AsBBaIr2 (space group I4mm) was studied in PBEsol (remark: without LO-TO splitting), where its highest Γ-point phonon frequency equals 492 cm-1. Ge2Si2C (space group R3m) (+2.4% biaxial strain in the (0001) plane) was studied in r2SCAN, where its softest optical mode frequency at q = 0 (negative if unstable) equals 56.70 cm-1. ZrTi2O6 (space group Cm) (at 10 GPa) was studied in r2SCAN, where its theoretical VBM–CBM gap equals 3.5 eV. Within PBEsol, O3ScY (space group R-3) is found to have a heat of formation of -3.6 eV per atom. Within rSCAN, ordered Sr2Sb0.25As0.75 (space group Amm2) (remark: doubtful: it includes the strain energy of another functional's geometry) is found to have a heat of formation of -1.0 eV per atom. Ga3SbN2 (space group Cmc21) was studied in PET-MAD-S 1.6 (machine-learned potential), where its cell volume per atom equals 16 Å3/atom. Within PBEsol, Al3BSb4 (space group R3m) is found to have a density of states within about 0.2 eV of the Fermi energy of 0.036 states/eV per atom. Within r2SCAN, BaGeSi2Zn4 (space group P4/mmm) is found to have an intrinsic resistivity at 300 K of 38 micro-ohm cm. Within B3LYP, TiRuTe (space group F-43m) (on the lattice of TiFeTe) is found to have a theoretical direct gap Eg,dir of 2.954 eV. AlGa2P3 (space group I-4m2) (+3% equibiaxial strain in (001)) was studied in r2SCAN, where its out-of-plane strain ε⊥ for the (001) orientation equals -2.768 %. Within r2SCAN, Li2Se3SnSrTe (space group Cm) is found to have a ρ of 4.433 g/cc, a nearest-neighbor distance averaged over all atoms of 2.643 Å, an a of 8.531 Å, a length of lattice vector b of 9.940 Å, a lattice parameter c of 6.629 Å and a ∠(a, c) of the conventional cell of 128.8 deg. Na2PRb (space group Pmmn) (same cell size and shape as CsNa2P) was studied in HSE06, where its softest optical mode frequency at q = 0 (negative if unstable) equals 45.31 cm-1. Cu2CaGeTe4 (space group I-42m) (-0.8% biaxial strain in the (100) plane) was studied in r2SCAN, where its strain energy equals 0.434 meV per atom and its mean biaxial stress (tension positive) equals -0.284 GPa. Within PBEsol, Br5ClCsInZn (space group P1) is found to have a static dielectric constant ε0 of 8. Within r2SCAN, SSeSnSr (space group P4/mmm) is found to have a cell volume per atom of 28 Å3/atom. KMg4As3 (space group R-3m) was studied in DD-r²SCANH, where its theoretical direct gap Eg,dir equals 2.009 eV. CuGa2LiS2Se2 (space group C2) (-2.4% equibiaxial strain in (010)) was studied in r2SCAN, where its softest optical mode frequency at q = 0 (negative if unstable) equals 75.01 cm-1. AlGaIr4Y2Zr2 (space group C222) was studied in MACE-MPA-0 (machine-learned potential) (remark: doubtful: the cell and its end members may not have kept one structure), where its E_mix (ref. YZrIr2Al and YZrIr2Ga, both I-4m2) equals -1.354 meV per atom. ordered Ca0.5Sr0.5F (space group R-3m) was studied in PBEsol, where its second-order elastic constant C13 equals 27.43 GPa, its second-order elastic constant C33 equals 77.10 GPa, its second-order elastic constant C44 equals 20.16 GPa, its Poisson's ratio (Hill) equals 0.308, its longitudinal sound velocity vl (polycrystalline) equals 4.650 km s⁻¹ and its aggregate shear-wave velocity VS equals 2.449 km s⁻¹. Within PBEsol+D4, BGa3N4 (space group P-43m) is found to have a heat of formation of -0.7 eV per atom. SeSn3Te2 (space group C2/m) was studied in LDA, where its theoretical VBM–CBM gap equals 0.0 eV. Ag2Cl6NaTl (space group R3) was studied in r²SCAN+SOC, where its cell volume per atom equals 25 Å3/atom. Within HSE06+D3, AlAsSiSe (space group P3m1) is found to have a cell volume per atom of 24 Å3/atom. Within r2SCAN, Ba2CaWO6 (space group C2/m) is found to have a cell volume per atom of 15 Å3/atom. In experiments on Ba2CaWO6 (I4/m), the volume is 14.81 Å³/atom (diffraction). Ba2Ge2RhRu (space group P-4m2) was studied in r2SCAN (remark: doubtful: it relaxed to a cell whose proportions differ from the given one's by over 8%; without LO-TO splitting), where its highest Γ-point phonon frequency equals 263 cm-1. Within LDA, Al3Ca2InO8 (space group Pm) is found to have a heat of formation of -3.0 eV per atom. Within BLYP, β-HgS (space group F-43m) (-1% uniaxial strain along [001]) is found to have a softest optical mode frequency at q = 0 (negative if unstable) of 132.8 cm-1. PbSe2Te2Zn3 (space group Pm) was studied in PBEsol, where its cell volume per atom equals 28 Å3/atom. Mn3Pt (space group P63/mmc) was studied in HSE12s (remark: doubtful: a missing or small moment may come from starting with too little spin, or none), where its density of states within about 0.2 eV of the Fermi energy equals 0.533 states/eV per atom. Within r2SCAN, CCdN2 (space group R-3m) (+1% equibiaxial strain in (0001)) is found to have a theoretical VBM–CBM gap of 2.7 eV. Within PBEsol, ordered Cs1.5Rb0.5S (space group P-4m2) (under 0.5 GPa pressure) is found to have a cell volume per atom of 40 Å3/atom. Within PBEsol, As2BaMg2 (space group I4/mmm) (remark: doubtful) is found to have a lattice thermal conductivity parallel to c (300 K) of 1.468 W m⁻¹ K⁻¹.